Cr₂Se₂Te in No. 160, with the lattice vectors of V₂Se₂Te
functional: rev-vdW-DF2
mean distance to the nearest neighbour: 2.571 Å
mean distance from the Cr site to its 6 nearest neighbours: 2.599 Å

Ta₂O₅ in No. 139
functional: SevenNet-0 (machine-learned potential)
volume: 19 Å³/atom
measured: Ta2O5 (Pmmm): volume 12.73 Å³/atom (diffraction)